Simulation summary

VTaNbC<sub>3</sub> (space group P-1, #2), neutral Vac<sub>C</sub> defect (next to 2 Nb, 1 Ta and 3 V), 24-atom supercell, referenced to the pure elements by PET-OMat-S (machine-learned potential) -> formation enthalpy -0.3 eV
zinc-blende gallium arsenide(110) surface (space group F-43m, #216), 4.0 Å slab by HSE06@PBE -> computed bandgap energy 2.2 eV; vs observed: bulk GaAs (zincblende, F-43m): band gap = 1.42 eV (300 K, spectroscopic ellipsometry)
Al<sub>2</sub>CS (space group R3m, #160) by MACE-MPA-0 (machine-learned potential) -> cell volume per atom 16 Å^3/atom
Ga<sub>5</sub>Al<sub>2</sub>As<sub>7</sub> (space group Cm, #8), neutral V<sub>As</sub> defect (site 2 of 7), 42-atom supercell, referenced to the pure elements by r²SCAN (remark: doubtful: it includes the strain energy of another functional's geometry) -> formation enthalpy 3.7 eV